DFT results

## rhombohedral Li6Ir2Zn (space group R-3m)
r2SCAN meta-GGA results
V/N: 13 Å³ per atom

## tetragonal Tm10Pb4C3 (space group I4/mmm)
r2SCAN meta-GGA results
V/N: 23 Å³ per atom

## orthorhombic Pb3GeO8 (space group Immm)
r2SCAN meta-GGA results
V/N: 13 Å³ per atom

## triclinic InSbTe4 (space group P-1)
HSE06+D3 results
V/N: 33 Å³ per atom

## monoclinic Sr2Y3Te6 (space group C2/m)
r2SCAN+rVV10 results
V/N: 34 Å³ per atom

## antiperovskite Nd3TlC
r2SCAN meta-GGA results
V/N: 27 Å³ per atom

## orthorhombic HfZr2N (space group Cmc21)
r2SCAN meta-GGA results
V/N: 18 Å³ per atom

## orthorhombic MgCdSeS (space group Pna21)
r2SCAN meta-GGA results
V/N: 26 Å³ per atom

## orthorhombic ordered CdSe0.75S0.25 (space group Pmm2)
r2SCAN+rVV10 results
V/N: 28 Å³ per atom

## hexagonal GdZnAl (space group P63/mmc)
r2SCAN meta-GGA results
V/N: 21 Å³ per atom

## orthorhombic BaIn4Te7 (space group Pmn21)
r2SCAN+rVV10 results
V/N: 37 Å³ per atom

## hexagonal BaSn3O4 (space group P-62c)
r2SCAN meta-GGA results
V/N: 20 Å³ per atom

## monoclinic TlSbP2Se6 (space group P21)
r2SCAN+rVV10 results
V/N: 27 Å³ per atom

## tetragonal Sr4As2O (space group I4/mmm)
r2SCAN+rVV10 results
V/N: 27 Å³ per atom

## AgZnGaTe3 (space group Cm)
HSE06 hybrid DFT results
V/N: 30 Å³ per atom

## CaAgSn (space group Pnma)
r2SCAN meta-GGA results
V/N: 25 Å³ per atom

## triclinic Ag2CrF8 (space group P-1)
r2SCAN meta-GGA results
V/N: 14 Å³ per atom

## hexagonal BaNiO3 (space group P63cm)
r2SCAN meta-GGA results
V/N: 13 Å³ per atom
experiment: BaNiO3 (P63mc): volume 13.20 Å³/atom (diffraction)

## monoclinic K2Mn3S4 (space group P2/c)
r2SCAN meta-GGA results
V/N: 23 Å³ per atom

## rhombohedral GeAs2Te4 (space group R-3m)
r2SCAN+D4 results
V/N: 28 Å³ per atom

## cubic Ni3AgN (space group Pm-3m)
r2SCAN meta-GGA results
V/N: 11 Å³ per atom

## hexagonal Fe3Al2Ge (space group P63/mmc)
r2SCAN meta-GGA results
V/N: 13 Å³ per atom

## monoclinic Nd2MnPtO6 (space group P21/c)
r2SCAN+U results
V/N: 13 Å³ per atom

## B2 YMg (space group Pm-3m)
r2SCAN meta-GGA results
V/N: 28 Å³ per atom
experiment: volume 27.65 Å³/atom (diffraction)